Computed values

Formula, Space group, Theory, Remark, Result, measured
HgHf(BO3)2, R-3, r2SCANh, -, volume 11.2 Å³ per atom, -
Li₂CaN₂, I4/mmm, r2SCAN meta-GGA, -, density 2.85 g/cm³; signed distance to the hull of all other phases (positive above) 179 meV per atom; cohesive energy per atom 3.40 eV atom⁻¹, -
Sr3Ni4O12, P-6m2, r2SCAN+U, the magnetic order is undecided, site magnetic moment (max.) 0.47 μB; volume magnetization μ_0M 0.10 T; magnitude of the spin polarisation of the Fermi-level density of states 95 %; energetic preference for ferromagnetism over the lowest-lying alternative ordering 2 meV per magnetic atom, -
HP₂O₂F₃, P1̄, r2SCAN+D4, -, total magnetic moment per atom 0.00 μB/atom, -
Li2CuTaSe4, P-42m, HSE06 hybrid DFT, -, volume 28.3 Å³ per atom, -
silicon diphosphide (SiP₂), P4̄2m, r2SCAN+rVV10, -, volume 18.2 Å³ per atom, SiP2 (Pa-3): volume = 15.28 Å³/atom (diffraction)
Pr₂Lu₄O₉, Cm, HSE06 hybrid DFT, 4f levels left out, theoretical band gap 4.91 eV, -
NaAgPdF6, P312, r2SCAN+rVV10, -, density 4.56 g/cm³; signed distance to the hull of all other phases (positive above) 53 meV per atom; cohesive energy per atom 3.36 eV atom⁻¹, -